Relaxed structures from a DFT study of Co on Ta's site in Ta3N5 (Cmcm)

They can include metastable forms and reference structures, such as a clean host or a free molecule. Learned potentials proposed many of the starting structures, and made any amorphous part.

A periodic cell (CoN50Ta29, charge -2, net moment 2 μB), relaxed in DD-RSH-CAM with forces of up to 0.15 eV/Å left:
80
Lattice="0 -10.2616 0 0 0 10.2984 -9.6807 -5.1308 0" pbc="T T T"
Ta -3.856 -11.626 0.611
Ta -9.678 -6.481 0.602
Ta -5.817 -6.496 0.616
N -5.783 -12.246 0.734
Ta -7.752 -11.671 0.674
N -3.901 -7.121 0.726
Ta -1.923 -6.544 0.677
N -7.749 -7.114 0.759
N -0.001 -7.114 0.758
N -1.931 -1.976 0.762
N -7.746 -9.783 1.216
N -3.871 -9.777 1.214
N 0 -9.79 1.195
N -1.942 -4.651 1.215
N -5.815 -4.646 1.212
N -7.634 -12.593 2.573
Co -0.002 -8.402 2.579
Ta -7.764 -8.246 2.57
Ta -3.889 -8.231 2.574
N -5.826 -7.528 2.571
N -2.061 -7.458 2.573
Ta -5.81 -3.099 2.572
Ta -1.941 -3.116 2.569
N -0.002 -2.457 2.569
N -3.859 -2.406 2.57
N -7.733 -9.782 3.926
N -3.869 -9.779 3.936
N -5.81 -4.647 3.936
N -1.944 -4.649 3.927
N -9.678 -14.925 3.959
N -5.784 -12.247 4.41
N -7.749 -7.115 4.381
N -3.9 -7.119 4.419
N -0.003 -7.115 4.382
N -1.933 -1.979 4.379
Ta -7.75 -11.668 4.474
Ta -3.859 -11.629 4.537
Ta -5.819 -6.497 4.533
Ta -1.928 -6.538 4.471
Ta 0 -1.36 4.547
Ta -9.679 -13.994 5.714
Ta -7.751 -8.918 5.754
Ta -3.878 -8.876 5.766
Ta -1.929 -3.791 5.755
Ta -5.801 -3.749 5.765
N -7.734 -13.406 5.901
N -9.677 -8.299 5.918
N -5.818 -8.294 5.927
N -1.937 -8.273 5.903
N -3.856 -3.164 5.924
N -7.753 -10.749 6.363
N -3.859 -10.739 6.366
N -9.679 -5.605 6.363
N -5.82 -5.607 6.367
N -1.929 -5.618 6.365
N -5.801 -12.951 7.723
N -9.674 -12.932 7.726
Ta -7.74 -12.262 7.723
Ta -3.842 -12.277 7.723
N -7.744 -7.811 7.723
N -3.867 -7.822 7.725
Ta -9.665 -7.134 7.721
Ta -5.807 -7.146 7.723
Ta -1.907 -7.131 7.724
N -1.924 -2.678 7.721
N -7.74 -10.748 9.077
N -3.856 -10.74 9.073
N -9.674 -5.607 9.077
N -5.814 -5.608 9.074
N -1.929 -5.616 9.076
N -7.736 -13.407 9.544
N -9.679 -8.298 9.525
N -5.817 -8.293 9.52
N -1.938 -8.274 9.544
N -3.859 -3.163 9.521
Ta -7.755 -8.916 9.683
Ta -3.88 -8.879 9.676
Ta -0.001 -8.865 9.731
Ta -1.931 -3.788 9.684
Ta -5.805 -3.75 9.677

A periodic cell (CoN50Ta29, charge -2, net moment 4 μB), relaxed in DD-RSH-CAM with forces of up to 0.12 eV/Å left:
80
Lattice="0 -10.2616 0 0 0 10.2984 -9.6807 -5.1308 0" pbc="T T T"
Ta -3.865 -11.633 0.614
Ta -9.677 -6.474 0.621
Ta -5.807 -6.502 0.618
N -5.793 -12.251 0.748
Ta -7.764 -11.662 0.664
N -3.889 -7.123 0.74
N 0 -7.081 0.738
Ta -1.908 -6.535 0.667
N -7.746 -7.109 0.765
N -1.934 -1.972 0.769
N -7.747 -9.78 1.22
N -3.877 -9.784 1.215
N 0.001 -9.778 1.208
N -5.808 -4.652 1.215
N -1.94 -4.649 1.219
N -7.701 -12.656 2.57
Co -0.003 -8.327 2.561
Ta -7.761 -8.244 2.574
Ta -3.872 -8.244 2.571
N -5.813 -7.547 2.571
N -1.991 -7.519 2.57
Ta -5.827 -3.112 2.571
Ta -1.944 -3.115 2.573
N -3.87 -2.425 2.571
N -0.002 -2.449 2.573
N -7.74 -9.782 3.928
N -3.874 -9.783 3.929
N 0 -9.791 3.948
N -5.804 -4.652 3.931
N -1.937 -4.651 3.93
N -5.793 -12.253 4.395
N -7.746 -7.111 4.379
N -3.892 -7.125 4.402
N -0.001 -7.091 4.384
N -1.937 -1.975 4.377
Ta -7.766 -11.666 4.48
Ta -3.866 -11.631 4.535
Ta -5.811 -6.501 4.531
Ta -1.911 -6.537 4.476
Ta 0 -1.345 4.536
Ta -9.68 -14.017 5.71
Ta -7.75 -8.911 5.756
Ta -3.872 -8.88 5.76
Ta -5.808 -3.751 5.76
Ta -1.931 -3.783 5.757
N -7.739 -13.407 5.902
N -9.677 -8.296 5.924
N -5.811 -8.29 5.925
N -1.933 -8.275 5.903
N -3.862 -3.159 5.923
N -7.743 -10.745 6.36
N -3.865 -10.741 6.366
N -5.815 -5.61 6.365
N -1.939 -5.614 6.361
N 0 -0.474 6.375
N -5.805 -12.958 7.722
N -9.674 -12.922 7.723
Ta -7.742 -12.26 7.721
Ta -3.847 -12.275 7.725
N -7.741 -7.81 7.725
N -3.865 -7.829 7.722
Ta -9.666 -7.134 7.727
Ta -5.803 -7.144 7.724
Ta -1.906 -7.13 7.721
N -1.93 -2.677 7.724
N -7.73 -10.744 9.077
N -3.862 -10.74 9.078
N -9.676 -5.602 9.082
N -5.809 -5.609 9.078
N -1.938 -5.613 9.076
N -7.738 -13.407 9.54
N -9.679 -8.296 9.529
N -5.813 -8.29 9.523
N -1.935 -8.274 9.54
N -3.862 -3.16 9.525
Ta -7.753 -8.911 9.686
Ta -3.877 -8.877 9.68
Ta -0.001 -8.872 9.724
Ta -1.932 -3.784 9.687
Ta -5.809 -3.75 9.681
